Simulation summary

compound  symmetry  system  measured  functional  remark  result
full-Heusler Co2FeAl  -  -  -  GGA-PBE  doubtful  density of states within about 0.2 eV of the Fermi level 0.254 states/eV per atom; spin polarisation near the Fermi level 71.47 %
C6 Si5 Sn1  P31m, trigonal  -  -  GGA-PBE  -  formation energy -0.06 eV/atom
vacancy-ordered double perovskite Rb2SnBr6  -  -  -  PBE+D3  -  formation energy -1.52 eV/atom
Ge5 N8 Sn1  I-4, tetragonal  -  -  optB88-vdW  doubtful: it includes the strain energy of another functional's geometry  formation energy 0.06 eV/atom
cubic SrVO3  Pm-3m  -1% biaxial strain in the (110) plane  -  GGA-PBE  doubtful  spin polarisation near the Fermi level 15.27 %; largest spin moment on one atom 0.318 μB
N2 Nb1 Ta1  P3m1, trigonal  -  -  GGA-PBEsol  -  volume 10.4 Å³/atom
Ga5P2AsSb2  Cm  -  -  GGA-PBEsol  -  lattice constant a 13.46 Å; lattice constant b 4.070 Å; lattice constant c 9.943 Å; density 5.109 g/cm³; mean distance to the nearest neighbour 2.431 Å; β of the conventional cell 119.5 °
alpha-FePO4  -  -  -  HSE03  not the ground state  calculated band gap 3.75 eV
MoSiC2  P3m1  -  -  PET-MAD-S 1.6 (machine-learned potential)  -  formation energy 0.11 eV/atom
F6 Na1 Pt1 V1  P4_2nm, tetragonal  -  -  r²SCAN  -  largest spin moment on one atom 1.860 μB
Cd1 O2 Sn1  Imma, orthorhombic  -  -  PBE+D3(BJ)  -  hole mass (harmonic mean over directions) 0.430 m_e
Sr2HfSnO6  I4/m  +2% uniaxial strain along [110], other dimensions held  -  HSE06@PBE  -  calculated band gap 6.09 eV
theta-Al2Cu  -  at a pressure of 3 GPa  Al2Cu (I4/mcm) at ambient pressure: volume 14.96 Å³/atom (diffraction)  EAM (force field)  -  volume 14.4 Å³/atom
Ge4 Si1  Imma, orthorhombic  -0.75% (010) biaxial strain  unstrained Ge0.8Si0.2 (diamond, random alloy, Fd-3m): band gap 0.85 eV (300 K)  GFN1-xTB (tight binding)  -  calculated band gap 0.00 eV
Ag1 Al1 F12 Pt2  P-1, triclinic  -  -  GGA-PBEsol  -  formation energy -1.82 eV/atom
Bi2 Fe1 La1 O6  R3, rhombohedral  -  -  LAK  doubtful  electron effective mass 4.19 m_e
WReS2Te2  P-6m2  -  -  LDA  doubtful: it includes the strain energy of another functional's geometry  formation energy -0.19 eV/atom
Al2SeS  -  sheet  -  GGA-PBE  -  electron affinity 3.96 eV
Co6 Ga2 Mn3 Sn1  P-3m1, trigonal  -  -  MACE-MPA-0 (machine-learned potential)  -  shear modulus (Hill average) 83.19 GPa; Young's modulus (Hill average) 214.0 GPa; elastic constant C11 316.0 GPa; elastic constant C12 106.7 GPa; elastic constant C13 77.77 GPa; elastic constant C33 344.3 GPa
Ge1 Hf2 O6  C2, monoclinic  +2.4% (100) biaxial strain  -  HSE06@PBE  -  calculated smallest direct gap 6.071 eV
Co1 Cu1 Ti2  P4/mmm, tetragonal  -  -  WC  -  density of states within about 0.2 eV of the Fermi level 1.234 states/eV per atom; spin polarisation near the Fermi level 2.40 %
Ta1 V1 W2  Pmmm, orthorhombic  -  -  optB88-vdW  -  volume 15.9 Å³/atom
rock salt AgCl  Fm-3m, cubic  -3% (110) biaxial strain  unstrained AgCl (Fm-3m): volume 21.33 Å³/atom (diffraction)  vdW-DF  -  volume 23.7 Å³/atom
double perovskite Cs2AgSbCl6  Fm-3m, cubic  uniaxial [001] strain of -2%  -  PBE0@PBE  -  calculated band gap 2.93 eV